DFT results

Calculations on the L12 VIr<sub>3</sub>(110)/hexagonal NbSi<sub>2</sub>(10-10) interface with r2SCAN+rVV10 yield a work of separation of 6.64 J/m², a shortest distance across of 2.43 Å and a contact potential of 0.0565 eV.

With r2SCAN+rVV10, we obtain for the β′-NbRu(110)/rhombohedral InF<sub>3</sub>(0001) interface a shortest distance across of 1.93 Å and an interface dipole of -0.881 eV.

With r2SCAN+rVV10, we obtain for the hexagonal GaN(10-10)/wurtz-stannite AgCd<sub>2</sub>GaS<sub>4</sub>(110) interface a work of separation of 0.874 J/m², a shortest distance across of 2.25 Å and an interface dipole of -0.644 eV.

With r2SCAN+rVV10 with HSE06 band edges, we obtain for orthorhombic Ag<sub>2</sub>GeS<sub>3</sub>(110) covered by cubic RuAl(100) (remark: this method failed a lab check: a barrier's change between two metals on one substrate) an electron barrier of 0.675 eV and a hole barrier of 0.945 eV.

With r2SCAN with HSE06 band edges, we obtain for the PbPt/amorphous ZrO<sub>2</sub> interface (remark: a learned potential made the glass; doubtful) a hole barrier of 3.67 eV.

Calculations on Zr on an InP(001) substrate with r2SCAN with HSE06 band edges (remark: this method failed a lab check: a barrier's change between two contacts on one III–V crystal; this method failed a lab check: a barrier's change between two nitrides or other such compounds on Si or Ge) yield an electron barrier of 0.317 eV and a hole barrier of 1.02 eV.

Calculations on Y2Nb3Si4 (Pnma) with r2SCAN yield a net magnetic moment of 0.00 μB per atom.

With r2SCAN, we obtain for B8 C4 Nb3 Ti1 V8 (Cmmm) (partner: MgO(001)) a work of adhesion to MgO(001) by r2SCAN of 2.41 J/m².

With r2SCAN+rVV10 with HSE06 band edges, we obtain for a SiO<sub>2</sub>(001) [P4<sub>1</sub>2<sub>1</sub>2]/M'-GdTaO<sub>4</sub>(11-1) heterostructure (remark: 4f levels left out) a valence offset (film less substrate) of -0.385 eV and a conduction offset (film less substrate) of 1.57 eV.

With HSE06 + SOC, we obtain for the GaSb–AlAs<sub>0.4375</sub>Sb<sub>0.5625</sub> heterointerface, pseudomorphic on GaSb(001) an electron barrier from the first layer into the second of 0.121 eV, a hole barrier from the first layer into the second of 0.592 eV, a calculated first layer's gap of 0.589 eV and a calculated second layer's gap of 1.30 eV.

With r2SCAN+rVV10, we obtain for the hexagonal NiSb(10-10)/orthorhombic Ta<sub>3</sub>N<sub>5</sub>(001) interface a shortest distance across of 1.92 Å and an interface dipole of 1.21 eV.

With r2SCAN, we obtain for Al1 Be1 Cu1 S7 Si2 (P3<sub>1</sub>) a density of 2.46 g/cm³ and a cohesive energy of 4.27 eV/atom.

Calculations on P63/mmc Ru(0001) on Pm-3n V3Sb(111) with r2SCAN+rVV10 yield a work of separation of 5.03 J/m², a shortest distance across of 2.37 Å and a contact potential of 1.31 eV.

With r2SCAN+rVV10, we obtain for R-3m B6P(0001) on F-43m SiC(111)A, fit 3 a shortest distance across of 1.91 Å.

With HSE06 with r2SCAN's spin-orbit shift, we obtain for a MoTeSe/WSeS heterobilayer a calculated lower sheet's gap of 1.90 eV and a calculated upper sheet's gap of 1.59 eV.

Calculations on B12 Os2 Re1 Ti8 V1 (P2/m) with PBEsol yield a bulk modulus of 274 GPa.

In the lab, TiRhAs (Pnma) shows a volume of 14.88 Å³/atom (diffraction). With RPBE, we obtain for TiRhAs (Pnma) (compare: structure) a volume in RPBE of 15.50 Å³ per atom and a formation energy in RPBE of -0.829 eV per atom.

With r2SCAN+rVV10, we obtain for Fm-3m DyH2(111) on P63mc GaN(0001)A a shortest distance across of 1.70 Å and an interface dipole of -2.54 eV.

As measured, Ni3Al (Pm-3m) has an ordered moment of 0.075 μB (cubic Cu3Au type (L1_2), for Ni, magnetisation) and a saturation moment per atom of 0.0563 μB (magnetization measurement). Calculations on gamma′-Ni<sub>3</sub>Al (Pm-3m) with r2SCAN yield a largest atomic moment of 0.36 μB, a magnetisation of 0.24 T, a size of the spin polarisation at Fermi level of 60 % and a lead of parallel spins over the best other order of 27 meV per magnetic atom.

With r2SCAN+rVV10 with HSE06 band edges, we obtain for P42/mnm SnO2(110) on R-3m MgCN2(01-12) a valence offset (film less substrate) of -2.10 eV and a conduction offset (film less substrate) of -4.27 eV.

With r2SCAN+rVV10 with HSE06 band edges, we obtain for a TiO<sub>2</sub>(101) [I4<sub>1</sub>/amd]/orthorhombic MoO<sub>3</sub>(100) heterostructure, coincidence cell 2 a valence offset (film less substrate) of 1.66 eV and a conduction offset (film less substrate) of 2.05 eV.

Calculations on the cubic BaF<sub>2</sub>(111)/orthorhombic Sb<sub>2</sub>S<sub>3</sub>(100) interface with r2SCAN+rVV10 yield a work of separation of 0.258 J/m², a shortest distance across of 2.45 Å and an interface dipole of -0.372 eV.

Calculations on cubic BP(100) covered by cubic NbC(100) with r2SCAN+rVV10 with HSE06 band edges (remark: this method failed a lab check: a barrier's change between two metals on one substrate) yield an electron barrier of 1.26 eV and a hole barrier of 0.692 eV.

With r2SCAN+rVV10, we obtain for a PtSTe/HfS<sub>2</sub> heterobilayer (remark: unreliable, as it has next to no gap) a binding energy of 14.7 meV/Å², a spacing of 3.56 Å and an interface dipole of -0.209 eV.

Calculations on In1 Sb1 Te2 Zr2 (P-4m2) with r2SCAN yield a volume of 24.5 Å³ per atom.

With r2SCAN+rVV10, we obtain for P-6m2 WC(10-10) on Cmcm ZrSi2(010) a work of separation of 3.96 J/m², a shortest distance across of 1.90 Å and a contact potential of -0.0200 eV.

Calculations on Fm-3m Au(110) on R-3c Al2O3(0001), fit 3 with r2SCAN+rVV10 (remark: this method failed a lab check: work of separation) yield a work of separation of 1.17 J/m².

Calculations on a PdS<sub>2</sub>/HfS<sub>2</sub> heterobilayer with r2SCAN+rVV10 yield a binding energy of 14.4 meV/Å², a spacing of 3.24 Å and an interface dipole of -0.0764 eV.

Calculations on P213 CoSi(111) on P-3m1 NiTe2(0001) with r2SCAN+rVV10 yield a work of separation of 1.94 J/m², a shortest distance across of 2.47 Å and a contact potential of 0.356 eV.

With r2SCAN, we obtain for RbC8 (Fddd) (partner: Mg(0001)) a work of adhesion to Mg(0001) by r2SCAN of 0.38 J/m².

Experiment gives B2 Ba1 F8 (C2/m) a volume of 12.61 Å³/atom (200 K, diffraction). With r2SCAN, we obtain for B2 Ba1 F8 (P-4n2) a volume of 17.9 Å³ per atom.

Calculations on the cubic LiZn(111)/cubic ZnS(110) interface with r2SCAN+rVV10 yield a shortest distance across of 2.20 Å and an interface dipole of -1.68 eV.